DFT results

Compound, Symmetry, System, Method, Remark, Formation energy [eV per atom], experiment
tetragonal U₃Si, -, -, r2SCAN+SOC, -, -0.26, formation enthalpy = -100 kJ/mol (fluorine bomb calorimetry)
CuPdO₂, R-3m, -, RPA@r2SCAN, -, -0.43, -
Ga₅InP₆, Pmm2, -, PET-OMat-S (machine-learned potential), -, -0.38, -
CaAg6Ge2, P4/mmm, -, HSE06, -, -0.15, -
Mn₂CaC₂, Fddd, ferromagnetic, RPA@PBEsol, doubtful: it includes the strain energy of another functional's geometry, -0.10, -
RuCs₂Cl₅Br, I4mm, -, r2SCAN, -, -1.49, -
Ga₂ZnY₉, Cmmm, -, r2SCAN, -, -0.28, -
Cd4ZnS5, R3m, -, vdW-DF2, doubtful: it includes the strain energy of another functional's geometry, -0.79, -
CaRb₂Br₂I₂, I4/mmm, -, rSCAN, -, -2.09, -
SnO₂, C2/m, -, TM, doubtful: it includes the strain energy of another functional's geometry, -1.80, "SnO2 (tetragonal, P42/mnm): formation enthalpy = -577.6 kJ/mol (298.15 K)"
Cu₄Ag₅, I4/mmm, -, BEEF-vdW, doubtful: it includes the strain energy of another functional's geometry, 0.06, -
Ta7Si, I4/mmm, -, SOGGA11, doubtful: it includes the strain energy of another functional's geometry, -0.01, -
Y₂C₃N₆, C2/m, -, LDA, doubtful: it includes the strain energy of another functional's geometry, -1.01, -
ordered Mg₃Sn₀.₅Si₀.₅O, P4/mmm, -, r2SCAN, -, -1.14, -
ordered In₀.₅Ga₀.₃₇₅Al₀.₁₂₅As, P-4m2, -, LDA, doubtful: it includes the strain energy of another functional's geometry, -0.26, -
ZrTaCSn, P3m1, "P3m1 ordering, 33% unlike pairs", MACE-MPA-0 (machine-learned potential), -, -0.62, -
ZnRh₃La₂, R-3m, -, r2SCAN+D3(BJ)-ATM, -, -0.75, -
In₂CuSn₂, C2/m, -, PET-OMat-S (machine-learned potential), -, 0.04, -
BaMoAsO6, P-31c, -, MS1, doubtful: it includes the strain energy of another functional's geometry, -2.09, -
In₇P₂As₃Sb₂, Cm, -, PET-OMat-S (machine-learned potential), -, -0.18, -
MnNi12Ag3, P4/mmm, -, PET-OMat-S (machine-learned potential), -, 0.14, -
rock-salt LaSb, Fm-3m, -, HSE06, doubtful: it includes the strain energy of another functional's geometry, -1.51, "formation enthalpy = -261.1 kJ/mol (300 K, direct-reaction isoperibol calorimetry)"
AgBi2F8, C2/m, -, r2SCAN, doubtful: it includes the strain energy of another functional's geometry, -2.22, -
CdNaF₃, Pm-3m, -, RPA@r2SCAN, -, -2.39, -
HgAgCr₄Se₈, F-43m, -, HSE06, -, -0.70, -
Ti₂HfSi₃, C2, -, HSE06, doubtful: it includes the strain energy of another functional's geometry, -0.81, -
BiAg₂PO₆, C2/m, -, MS0, doubtful: it includes the strain energy of another functional's geometry, -1.13, -
Pt₅Mn₃, P4/mmm, -, r2SCAN, not the ground state, -0.54, -
Ni8Zn, I4/mmm, -, SCAN+rVV10, doubtful: it includes the strain energy of another functional's geometry, -0.03, -
ordered In₀.₅Al₀.₅Se, Cm, -, r2SCAN, -, -0.79, -
SnSi₆C₃Ge₄, Cm, -, PBEsol, -, 0.16, -
PtIr₃Rh₄Mn₄Si₄, P-43m, -, LDA, doubtful: it includes the strain energy of another functional's geometry, -0.35, -